First-principles data

Crystal  Symmetry  System  experiment  Theory  Result
rhombohedral Bi  R-3m, No. 166  -  volume 35.38 Å³/atom (diffraction)  PET-OMAD-S (machine-learned potential)  volume 34.4 Å³/atom
Cd<sub>3</sub>SnS<sub>4</sub>  Pm, No. 6  -  -  GGA-PBEsol  static dielectric constant 13.3
Ni<sub>3</sub>Pt<sub>2</sub>Co<sub>2</sub>  Cm, No. 8  -  -  SevenNet-l3i5 (machine-learned potential)  formation energy -0.06 eV/atom
HfAgCuRb<sub>2</sub>Te<sub>4</sub>  C222, No. 21  at 4 GPa  -  GGA-PBEsol  volume 28.2 Å³/atom